First-principles data

At the DFT (PBEsol) level, the (311) face of cubic Mg (Fm-3m) (8.1 Å film) shows a work function of 3.66 eV. Measurements on Mg (P63/mmc) find a work function of 3.7 eV (photoelectric).
According to rev-vdW-DF2, a 2D slab of hexagonal MoSeTe (P63mc) (2 layers) (remark: doubtful) has an electron affinity of 3.69 eV.
According to CHGNet 0.3.0+D3(BJ) (machine-learned potential), a 2D slab of alpha-INZr (2 layers) has an energy of cleavage of 0.30 J/m2.
According to DFT (PBEsol), neutral antisite Ti on the Hf sublattice in hexagonal ordered Hf0.5Ti0.5N (P-6m2) (36-atom cell) has a N(E) within ~0.4 eV of EF of 0.297 states/eV per atom.
At the PET-OMat-S (machine-learned potential) level, Al substituting for Si in monoclinic O7ScSi2Y (C2) (1 in 6) shows an energy of substitution of 1.73 eV.
According to PET-OMAD-S+D3(BJ) (machine-learned potential), monoclinic ordered Mg0.5Cd0.5ClBr (Cm) has a Hill shear modulus of 12.49 GPa, a Young's modulus (Voigt–Reuss–Hill average) of 32.01 GPa and a ν (Hill average) of 0.281.
According to r2SCAN meta-GGA, a neutral Hf-site vacancy in tetragonal HfO2 (24-atom cell) has an average outward relaxation of the first-neighbor shell around the defect of 0.095 angstrom and a maximum host-atom displacement of 0.290 angstrom.
At the revTPSS level, the (11-20) face of rhombohedral ordered Cd0.5Hg0.5Te (R3m) (9.4 Å film) shows a calculated energy band gap of 1.10 eV.
At the DFT (PBE) level, a neutral C vacancy (next to 6 Ta) in Ta2TiC3 (P-3m1) (24-atom cell) shows an average outward relaxation of the first-neighbor shell around the defect of 0.030 angstrom and a maximum host-atom displacement of 0.040 angstrom.
According to PET-OMAD-S+D3(BJ) (machine-learned potential), monoclinic ordered In0.5Al0.5S0.375Se0.625 (Pm) has a V/N of 24.3 Å³ per atom.
According to PET-OMat-S (machine-learned potential), the (10-10) face of hexagonal CoRe3 (P63/mmc) (13.8 Å film) has a surface energy per unit area of 3.20 J/m2.
At the HSE06 hybrid DFT level, monoclinic I4Zr (P2/c) shows a calculated energy band gap of 2.58 eV.
At the DFT (PBE) level, the (110) surface of chalcopyrite CdGeAs2 (I-42d) (8.6 Å film) shows an ionization potential of 4.97 eV.
At the r2SCAN meta-GGA level, monoclinic N4Si2Zr (Pm) shows a calculated widest gap in the density of states around EF of 2.480 eV and a calculated HOMO-LUMO gap of 2.480 eV.
At the DFT-LDA level, brucite (H2MgO2) (remark: doubtful) shows an orientationally averaged effective hole mass (harmonic average) of 1.284 m_e.
According to DFT (PBEsol), In substituting for Al in zinc-blende AlP (F-43m) (1 in 16) has a lattice constant a of 5.492 angstrom, an average bond length at the dopant site (4 nearest neighbors) of 2.516 angstrom and an atomic volume change ΔΩ/Ω0 of 1.308 %.
At the DFT (PBE) level, rhombohedral MgO2Pt (R-3m) shows a N(E) within ~0.2 eV of EF of 0.914 states/eV per atom and an average Fermi velocity of 2.632 10⁵ m/s.
According to PBE0, orthorhombic AlBMg3S6 (Pmn21) (remark: doubtful: it includes the strain energy of another functional's geometry) has an energy of mixing ΔE_mix (reference states: Mg3B2S6 and Mg3Al2S6, both in space group Pnnm) of 3.567 meV per atom.
At the PET-OMAD-S (machine-learned potential) level, trigonal Ga3Pt2 (P-3m1) shows a V/N of 16.3 Å³ per atom. As measured, it has a volume of 15.95 Å³/atom (diffraction).
At the DFT (PBEsol) level, rhombohedral Ni3O6Te (R3) shows a highest spin moment of any atom of 1.460 μ_B. When it is measured, the ordered moment is 1.93 μB (for Ni, 1.5 K, neutron powder diffraction).
At the DFT (PBEsol) level, a neutral Zr-site vacancy in monoclinic ordered Hf0.5Zr0.5O2 (Pc) (24-atom cell) shows an average outward relaxation of the first-neighbor shell around the defect of 0.244 angstrom and a maximum host-atom displacement of 0.860 angstrom.
At the PBE0@PBE level, Zn2SSe (R3m) shows a calculated widest gap in the density of states around EF of 3.321 eV and a calculated HOMO-LUMO gap of 3.321 eV.
According to DFT (PBE), orthorhombic As3Ga2In2N (Fmm2) has a calculated energy band gap of 0.00 eV.
At the DFT (PBE) level, the (110) face of cubic HNa (Fm-3m) (3.4 Å film) shows a surface energy per unit area of 0.40 J/m2.
At the vdW-DF-C09 level, monoclinic N8NbTi4Zr3 (Pm) shows a N(E) within ~0.4 eV of EF of 0.392 states/eV per atom.
At the PBEsol+D3(BJ) level, the (11-20) face of CuPt-ordered In0.5Ga0.5P (R3m) (8.0 Å film) shows an electron affinity of 4.08 eV.
According to DFT-LDA, the (110) face of cubic Pd (Fm-3m) (21.9 Å film) has a N(E) within ~0.2 eV of EF of 2.161 states/eV per atom.
According to DFT (PBE), a neutral Si-site vacancy (site 3 of 3) in monoclinic ordered Si1.5Ge1.5N4 (Pm) (28-atom cell) has an average outward relaxation of the first-neighbor shell around the defect of 0.136 angstrom and a maximum host-atom displacement of 0.222 angstrom.
At the AM05 level, Ge substituting for Si (site 2 of 2) in trigonal C6Si5Sn (P31m) (1 in 15) shows a calculated widest gap in the density of states around EF of 2.320 eV and a calculated HOMO-LUMO gap of 2.320 eV.
According to HSEsol, a sheet of Cr4O4BrCl3 (remark: doubtful) has an electron affinity of 4.06 eV.
According to SevenNet-l3i5 (machine-learned potential), hexagonal C2SiTa (P63mc) has an elastic constant C44 of 43.55 GPa, a ν (Hill average) of 0.337, an aggregate compressional wave velocity VP of 5.920 km/s, an aggregate shear-wave velocity VS of 2.937 km/s and a Debye temperature (elastic) of 423.4 K.
According to DFT (PBE), rhombohedral GaO6Y3 (R3) has a ΔHf of -3.04 eV per atom.